Computed values

wurtzite GaAs (P6_3mc); DFT (PBE); bulk elastic modulus: 62 GPa [measured: GaAs (F-43m): bulk modulus = 76 GPa (polycrystal, 298 K)]
BaTbMn2O5 (P4/nmm); PBE+U; formation energy from the elements: -2.82 eV per atom
SnScSbTe4, sheet; BLYP; electron band mass: 0.32 m₀
SnHfSi2Se8 (Pmmm); SevenNet-0 (machine-learned potential) (remark: doubtful: it relaxed to a cell whose proportions differ from the given one's by over 8%); lowest ω_opt(Γ) (< 0 if imaginary): -170.5 cm^-1
ordered TlGaSe0.5Te1.5 (Fmm2), uniaxial [100] strain of +0.75%; HSE06@PBE; calculated minimum direct band gap: 0.631 eV
B2 LiAu; PW91; cell volume per atom: 15.3 Å3/atom
GdB2C2 (P4/mbm); DFT (PBE); formation energy from the elements: -0.50 eV per atom
InAlO3 (P6_3/mmc), (0001) plane strained biaxially by +0.5%; rSCAN; calculated minimum direct band gap: 3.263 eV
NaLaZr2O6 (P4/mmm); revTPSS; electron band mass: 0.58 m₀
VCl2 (C2/m); r2SCAN+rVV10; calculated bandgap energy: 2.33 eV
Sr2CuO2I2, sheet; DFT (PBE); E_vac − E_F: 6.08 eV
AlBNAs (P-6m2); DFT (LDA); cell volume per atom: 14.8 Å3/atom
ordered LiTa0.5Nb0.5S3 (R3), +2% equibiaxial strain in (0001), other strain components zero; HSE06@PBE; calculated bandgap energy: 1.89 eV
MnFeGaAs (P21), +0.75% biaxial strain in the (010) plane; DFT (r2SCAN); magnetization M: 1.05 μB per atom
BNbSi2 (R3m), at a pressure of 8 GPa; DFT (PBE); cell parameter a: 3.092 angstrom; cell parameter along the c axis: 19.21 angstrom; D_calc: 5.006 g/cc; mean nearest-neighbour distance: 2.263 angstrom; average Nb-site bond length (3 nearest neighbors): 2.289 angstrom
cubic diamond (C), +1.5% equibiaxial strain in (111), other strain components zero; DFT (PBE); mean nearest-neighbour distance: 1.548 angstrom; shortest bond length from C to its first coordination sphere: 1.548 angstrom; largest C–ligand distance in the first coordination shell: 1.568 angstrom
rutile TiO2, uniaxial [001] strain of -0.8%; DFT (r2SCAN); cell volume per atom: 10.4 Å3/atom [measured: unstrained TiO2 (P42/mnm): volume = 10.41 Å³/atom (diffraction)]
cubic Y2O3 (Ia-3), +2.4% biaxial strain in the (001) plane, other dimensions held; DFT (r2SCAN); mean nearest-neighbour distance: 2.294 angstrom; shortest bond length from Y to its first coordination sphere: 2.288 angstrom; largest Y–ligand distance in the first coordination shell: 2.363 angstrom
Ru2IrNiSi8 (P2/m), -0.5% biaxial strain in the (001) plane; DFT (PBEsol); calculated bandgap energy: 0.00 eV
LaSbSc2O6 (R32); DFT (PBEsol); calculated bandgap energy: 1.11 eV
In2GaAlN4 (P3m1), -0.8% biaxial strain in the (0001) plane; MACE-MPA-0 (machine-learned potential); energy relative to the unstrained structure: 1.438 meV/atom; average in-plane stress (tensile positive): -2.142 GPa
cubic Ba2BiTaO6 (Fm-3m); HSE06@PBE; calculated minimum direct band gap: 3.873 eV [measured: Ba2BiTaO6 (R-3): band gap = 3.2 eV (film, 40 nm, optical absorption)]
AgCu2Co (P-6m2), fixed AgCu2Al cell; DFT (PBE); magnetization M: 0.43 μB per atom
RbO4Cl (F-43m), (001) plane strained biaxially by +2.4%; mBJ; calculated minimum direct band gap: 8.956 eV